Calculated properties

compound; symmetry; system; method; remark; result; measured
YNiAuZn; R3m; +2.25% biaxial strain in the (0001) plane; LDA; -; "density of states within about 0.2 eV of the Fermi level 0.554 states/eV per atom; mean Fermi velocity 5.374 10⁵ m/s; energy relative to the unstrained cell 9.112 meV/atom; mean in-plane stress, positive in tension 3.785 GPa"; -
Cs2BaCaZnSe4; Cm; -; r2SCAN; doubtful; hole mass (harmonic mean over directions) 1.282 m_e; -
fergusonite LaNbO4; C2/c; +1.6% uniaxial strain along [001], other dimensions held; WC; -; "energy relative to the unstrained cell 2.456 meV/atom; uniaxial stress, positive in tension 3.536 GPa"; -
NiO; R-3m; -2.25% strain along the [11-20] axis, no transverse cell relaxation; PBEsol; -; net moment 0.00 μB per atom; -
PbHg4Se2Te3; I-4m2; -; r2SCAN; -; calculated smallest direct gap 0.201 eV; -
Lu2S3; R-3; -; r2SCAN; -; static permittivity 13.8; -
CdZn3Se4; P-43m; -; TASK; -; calculated smallest direct gap 2.524 eV; CdZn3Se4 (alloy, F-43m): band gap 2.46 eV (film, 15 K, photoluminescence)
Sr2MgBN3; P4/mmm; -; HLE17; -; hole mass (harmonic mean over directions) 1.011 m_e; -
AgGaSiSe4; I-4; -; HISS; -; calculated band gap 3.05 eV; AgGaSiSe4 (orthorhombic): band gap 2.33 eV (300 K)
ZrNi2As2; I4/mmm; -; HSE06; -; lowest optical phonon at the zone centre (negative if imaginary) 94.06 cm⁻¹; -
ordered Hg0.25Zn0.75S; P3m1; -; Stillinger-Weber (force field); -; volume 21.1 Å³ per atom; -
MnNi3Ga2; P-3m1; +1.5% biaxial strain in the (0001) plane, other dimensions held; MS-PBEl; -; calculated band gap 0.00 eV; -
Sc4PdHg; P4/mmm; -; r2SCAN; -; "density 6.236 g/cm³; mean distance to the nearest neighbour 2.943 Å; lattice constant a 3.295 Å; lattice constant c 11.94 Å; mean distance from the Sc site to its first shell of neighbours 3.250 Å"; -
alpha-Zr; P63/mmc; -; PBEsol; -; "resistivity from phonons at 300 K (in the basal plane) 54.40 μΩ cm; resistivity from phonons at 300 K (along c) 43.82 μΩ cm; electron-phonon coupling constant λ 0.739; electrons' mean free path at 300 K 3.034 nm"; resistivity 40.5 μΩ cm (hcp, 273 K), resistivity 40 μΩ cm (hexagonal, 273 K), electron–phonon coupling constant 0.41 (empirical value)
Hf2SnSe6; P-3m1; +0.5% (0001) biaxial strain; HSE06+D3; -; "calculated smallest direct gap 1.845 eV; energy relative to the unstrained cell 0.522 meV/atom; mean in-plane stress, positive in tension 0.686 GPa"; -
NbMoSSe3; P3m1; -; rVV10; -; density of states within about 0.2 eV of the Fermi level 0.496 states/eV per atom; -
L12 TiPt3; Pm-3m; -; r2SCAN+SOC; -; volume 15.0 Å³ per atom; volume 14.80 Å³/atom (diffraction)
ordered Mg0.4Zn0.6S0.8Se0.2; R3m; -; PBEsol; -; calculated smallest direct gap 1.818 eV; -
Y3CdAl3Ge2; P-62m; -; PET-MAD-S 1.6 (machine-learned potential); -; lowest optical phonon at the zone centre (negative if imaginary) 84.43 cm⁻¹; -
Au3VTe4; P-43m; -; rev-vdW-DF2; -; energy of formation -0.12 eV per atom; -
CsAlTe2; C2; using the CsGaTe2 cell parameters; B3PW91; -; calculated smallest direct gap 3.574 eV; -
Na3Li3TePo2; Imm2; +2.25% uniaxial strain along [001], other dimensions held; PBEsol; -; static permittivity 9.6; -
LuMo2Si2; I4/mmm; -; r2SCAN; without LO-TO splitting; top optical phonon 481 cm⁻¹; -
ordered NaIn0.5Ga0.5S2; I-4; -; r2SCAN; without LO-TO splitting; top optical phonon 356 cm⁻¹; -